Computed values

Calculations on Al6P4AsSb (space group Cm) with HSE06@PBE yield a computed maximum bandgap in the neighbourhood of the Fermi energy of 1.665 eV and a computed energy separation between the highest filled and lowest empty states of 1.665 eV.
Calculations on a neutral Nb antisite on the Cr site in cubic Laves phase NbCr2 (24-atom supercell, Cr-rich conditions) with PBE yield a formation energy E_f of 0.61 eV.
With PBEsol, we obtain for GeSi2N4 (space group R3m) a lattice constant a of 5.581 Å and a unit-cell parameter c of 13.74 Å.
With MACE-MPA-0 (machine-learned potential), we obtain for a neutral Ti antisite on the Al site (next to 2 Al, 6 Ga and 4 Ti) in TiGaAl (space group I41md) (24-atom supercell, referenced to the pure elements) a formation energy E_f of 0.29 eV.
With RPBE, we obtain for Sn substituting for Ga in CaGa (space group Cmcm) (25% Sn) a density of electronic states g(E) within roughly 0.4 eV on either side of the Fermi level of 0.543 states/eV per atom.
Calculations on the (1 1 0) surface plane of Zn2SiO4 (space group I-42d) (7.5 Å slab) with rigid-ion Morse (force field) yield a surface energy per unit area of 1.41 J m-2.
Calculations on the (1 1 0) surface plane of TiTaRu2 (space group P4/mmm) (6.5 Å slab) with AM05 yield an E_vac − EF of 4.26 eV.
When NiSi2 (Fm-3m) is measured, the work function is 5.03 eV. With AM05, we obtain for the (1 1 1) surface plane of fluorite-type NiSi2 (12.6 Å slab) an E_vac − EF of 4.52 eV.
In the lab, In5P2As3 (alloy, F-43m) shows a band gap of 0.79 eV (film, 77 K, photoluminescence). Calculations on a neutral vacant As site (site 1 of 3) in In5P2As3 (space group Cm) (supercell of 30 atoms) with r2SCAN yield a computed maximum bandgap in the neighbourhood of the Fermi energy of 0.207 eV and a computed energy separation between the highest filled and lowest empty states of 0.000 eV.
Calculations on the (0 1 0) surface plane of TaNbAsP (space group Imm2) (5.1 Å slab) with PBEsol yield an E_vac − EF of 4.23 eV.
Calculations on a sheet of W2S3Te (space group Pmc21) (1 layer) with vdW-DF-C09 (remark: doubtful) yield an E_vac − E_CBM of 3.41 eV.
Calculations on half-Heusler TiNiSi with MACE-MPA-0 (machine-learned potential) yield a heat of formation of -0.71 eV per atom.
Calculations on a neutral vacant Pd site (next to 9 Pd and 3 Pt) in PtPd2 (space group P-3m1) (supercell of 24 atoms) with r2SCAN yield an average outward displacement of the defect's nearest neighbors of -0.030 Å and a largest displacement magnitude among host-lattice atoms of 0.066 Å.
With PBE, we obtain for Sb4SeTe5 (space group P1) a lattice constant a of 4.286 Å, a cell length b of 7.428 Å and a unit-cell parameter c of 10.80 Å.
Calculations on a neutral vacant In site (site 3 of 4) in In2GaN3 (space group P3m1) (supercell of 36 atoms) with PBEsol yield a net spin magnetization integrated over the cell of 2.941 μB and a max. atomic spin moment ms of 0.260 μB.
With WC, we obtain for MgSnSb2 (space group R3m) a density of electronic states g(E) within roughly 0.4 eV on either side of the Fermi level of 0.223 states/eV per atom.
Calculations on the (1 0 0) surface plane of Co2NiSi6 (space group Immm) (7.5 Å slab) with LDA (remark: doubtful: it includes the strain energy of another functional's geometry) yield a surface energy per unit area of 2.02 J m-2.
Calculations on the (100) surface of InGaP2 (space group Pmn21) (10.0 Å film) with r2SCAN+D3(BJ) yield an E_vac − E_CBM of 4.15 eV.
Calculations on Be5ZnO6 (space group P31m) with PBE yield a static relative permittivity of 8.2.
With PBEsol, we obtain for CoIrPdNi5Si8 (space group Pm) a density of electronic states g(E) within roughly 0.4 eV on either side of the Fermi level of 0.284 states/eV per atom and a ΔH_mix relative to CoPd2Ni5Si8 (Pm) and CoIr2Ni5Si8 (Pm) of -2.717 meV/atom.
Calculations on the (1 0 0) surface plane of HfVO4 (space group Cmmm) (9.8 Å slab) with PBEsol yield a surface energy per unit area of 0.95 J m-2.
Calculations on β-BaZn2As2 (space group I4/mmm) with vdW-DF yield a density of electronic states g(E) within roughly 0.4 eV on either side of the Fermi level of 0.039 states/eV per atom.
Calculations on a neutral N interstitial in face-centered cubic Pd (supercell of 27 atoms) with PBEsol (remark: doubtful) yield a density of electronic states g(E) within roughly 0.4 eV on either side of the Fermi level of 1.358 states/eV per atom.
With PBE, we obtain for the (001) surface of Fe2CoNi (space group Cmcm) (6.2 Å film) a magnetic moment per atom of 2.05 μ_B/atom.